DFT results

* WMo2Cr [F-43m], (110) surface, 4.3 Å film: PBEsol+DMFT largest lasting moment of a d shell in the paramagnet 0.679 μB, largest instantaneous moment of a d shell 2.215 μB, mass enhancement of the quasiparticles 1.302
* Zn6S5Te [C2]: HSE06 hybrid DFT formation energy -0.9 eV/atom
* MgAg2In [Fm-3m], cadmium substituting for silver, 1/16 substitution: DFT-LDA (remark: doubtful) density of states within about 0.4 eV of the Fermi level 0.262 states/eV per atom
* ScZrGa4(010) slab [Imm2], slab thickness = 6.6 Å: HSE12 density of states within about 0.2 eV of the Fermi level 0.349 states/eV per atom
* Cs2NaScH6, (110) thin film, ≈9-Å-thick layer: HSEsol theoretical band gap 3.8 eV
* Pt2Sn3 [P63/mmc], Rh substituting for Pt, 8.33% Rh: r2SCAN meta-GGA lattice constant a 4.355 Å, lattice constant c 13.07 Å, mean distance from the doped site to its 8 nearest neighbours 2.747 Å, change in volume per atom -0.641 %
* NaCl-type plutonium monosulphide: rMS-RPBEl volume 22 Å³/atom; vs measured: volume = 21.14 Å³/atom (diffraction)
* Sn3S4Se2 [C2/m]: r²SCAN+D3(BJ) formation energy -0.5 eV/atom
* Co2AlSi2 [P-3m1], tin substituting for aluminum, 1/9 substitution: r2SCAN meta-GGA lattice constant a 3.922 Å, lattice constant c 4.586 Å, mean distance from the doped site to its 6 nearest neighbours 2.442 Å, change in volume per atom 1.517 %
* stannite copper cadmium germanium selenide [I-42m], gallium substituting for copper, 1/8 substitution: r2SCAN meta-GGA lattice constant a 5.812 Å, lattice constant c 11.30 Å, mean distance from the doped site to its 4 nearest neighbours 2.465 Å, change in volume per atom 3.209 %
* Pd2NiSn4 [R-3m], antimony substituting for tin (7-fold site), 1/16 substitution: HSE06 hybrid DFT substitution energy 0.1 eV
* Pt2NiZn [I4/mmm]: DFT (PBEsol) longitudinal speed of sound in a polycrystal 4.568 km/s, transverse speed of sound in a polycrystal 2.244 km/s, elastic Debye temperature 315.8 K